Computed values

r²SCAN predicts that tetragonal La2Pd3AgSb4 [P-4m2, tetragonal] has an optical dielectric constant (real part, 633 nm) of 3.9 and an imaginary part of the dielectric constant at a wavelength of 633 nm of 19.
r²SCAN gives triclinic LiMgInMo3O12 [P-1, triclinic] an E_form of -2.25 eV/atom.
r²SCAN predicts that tetragonal MnPtAu2 [P4/mmm, tetragonal] has an E_form of -0.34 eV/atom.
r²SCAN predicts that Ga3Sn [Fm-3m] has a N(EF) with SOC of 0.46 per eV per atom.
r2SCAN+rVV10 predicts that monoclinic La6GeSi2Br3 [C2/m, monoclinic] has a La–Si nearest-neighbor distance of 2.98 Å, a La–Ge nearest-neighbor distance of 3.01 Å and a La–Br nearest-neighbor distance of 3.24 Å.
r2SCAN+rVV10 predicts that triclinic ZnInGaTe2Se2 [P1, triclinic] has an absolute value of the nuclear quadrupole coupling constant of indium of 13.7 MHz, a highest-frequency In NQR line of 2.23 MHz, an electric field gradient Vzz at Ga of 0.78 ×10²¹ V/m², a Ga quadrupolar asymmetry parameter ηQ of 0.51, an absolute value of the nuclear quadrupole coupling constant of gallium of 3.23 MHz and a highest-frequency Ga NQR line of 1.68 MHz.
r²SCAN predicts that CaNiPtSi2 [I-4m2] has a resistivity–mean free path product along the worst axis of 13.5 ×10⁻¹⁶ Ω m².
r²SCAN gives La5Pt2As [I4/mcm] a wavelength at the reflectance minimum of 480 nm and a R_min at the reflectivity dip of 32 %.
HSE06 gives Li3TaO4 [Pmn21] a calculated energy band gap of 7.03 eV. Experimentally, Li3TaO4 (alloy, Fm-3m) has a band gap of 4.65 eV.
r²SCAN gives orthorhombic SrPd5Si2 [Immm, orthorhombic] an interband contribution to ε2 at 3 eV of 9.5 and an interband contribution to ε2 at 5 eV of 4.8.
r2SCAN shifted to the HSE06 gap gives rhombohedral CsRbAl2F8 [R-3, rhombohedral] a RI (long-wavelength limit) of 1.35, a high-frequency relative permittivity of 1.83, a refractive index at 589 nm of 1.36, a long-wavelength birefringence of 0.006, a double refraction for 589 nm light of 0.006 and an Abbe number of 110.
GW (G0W0@r2SCAN) gives monazite-type SrCrO4 a calculated energy band gap of 5.32 eV. Experiment gives SrCrO4 (P21/c) a band gap of 2.44 eV (powder, UV-visible diffuse reflectance).
r²SCAN gives orthorhombic Fe2CoAl [Pmmm, orthorhombic] a reflectance (λ = 450 nm) of 51 %, a reflectance (λ = 550 nm) of 50 %, a reflectance (λ = 633 nm) of 55 % and a reflectance (λ = 650 nm) of 56 %.
r²SCAN predicts that hexagonal Zr3Pd2PtAl3 [P-62m, hexagonal] has an electric field gradient Vzz at Zr of 2.18 ×10²¹ V/m², a Zr quadrupolar asymmetry parameter ηQ of 0.68, an absolute value of the nuclear quadrupole coupling constant of zirconium of 9.29 MHz, a highest-frequency Zr NQR line of 2.59 MHz, an electric field gradient Vzz at Pd of 14.0 ×10²¹ V/m² and a Pd quadrupolar asymmetry parameter ηQ of 0.00.
r²SCAN predicts that tetragonal RhPt2Zn [P4/mmm, tetragonal] has a number of 4d electrons per rhodium atom in filled states of 8.2, an occupied Rh 4d band center relative to the Fermi level of -2.74 eV, a number of 5d electrons per platinum atom in filled states of 9.1, an occupied Pt 5d band center relative to the Fermi level of -3.47 eV, a number of 3d electrons per zinc atom in filled states of 10 and an occupied Zn 3d band center relative to the Fermi level of -7.38 eV.
HSE06 gives orthorhombic BiCoO3 [Pnma, orthorhombic] a max. abs. magnetic moment per Co atom (within atomic spheres) of 3.00 μ_B. As measured, BiCoO3 (tetragonal perovskite, P4mm) has an ordered moment of 3.24 μB (for Co, 5 K, neutron powder diffraction).
r²SCAN gives orthorhombic CdInCrS4 [Imma, orthorhombic] an electron effective mass of 0.88 m_0.
r²SCAN gives VIrGa [Cmcm] an atomic volume of 13.8 Å^3/atom.
r2SCAN+U predicts that tetragonal FeSbO4 [I-4m2, tetragonal] has an electron density-of-states effective mass of 0.53 m_0, an effective density of states in the conduction band at room temperature of 9.6e+18 per cm³, a spacing of the two lowest conduction bands in the spin channel of the CBM of 0.19 eV, a hole mass of 5.9 m_0, a density of states effective mass of holes of 15 m_0 and a Nv at room temperature of 1.5e+21 per cm³.
HSE06 predicts that orthorhombic Sr3AsN [Imma, orthorhombic] has a calculated energy band gap of 1.48 eV.
r²SCAN predicts that HfZr3Se6 [C2/m] has an unscreened free-electron (Drude) plasma energy of 3.75 eV, a minimum Drude plasma frequency over polarization directions of 2.77 eV, a ħω of the lowest plasmon of 19.36 eV, a solar-weighted absorptance of an optically thick sample of 55 %, a daylight transmission at 10 nm thickness of 64 % and a hyperbolic bandwidth of 0.18 eV.
r2SCAN+U predicts that monoclinic Cs4UGe8O20 [P21/c, monoclinic] has an electron density-of-states effective mass of 0.41 m_0, an effective density of states in the conduction band at room temperature of 6.6e+18 per cm³, a spacing of the two lowest conduction bands in the spin channel of the CBM of 0.41 eV, a ΔE from CBM to opposite-spin CBM of 0.02 eV, a density of states effective mass of holes of 13 m_0 and a Nv at room temperature of 1.2e+21 per cm³.
r²SCAN gives orthorhombic Zr11Pt4Zn9 [Cmmm, orthorhombic] a resistivity–mean free path product along the worst axis of 50.3 ×10⁻¹⁶ Ω m² and a spin polarization of the current of 10 %.
r²SCAN predicts that tetragonal LaIrSn3 [I4mm, tetragonal] has a number of 5d electrons per lanthanum atom in filled states of 2.1, an occupied La 5d band center relative to the Fermi level of -2.66 eV, a number of 4f electrons per lanthanum atom in filled states of 0.2, an occupied La 4f band center relative to the Fermi level of -1.41 eV, a number of 5d electrons per iridium atom in filled states of 8.2 and an occupied Ir 5d band center relative to the Fermi level of -3.04 eV.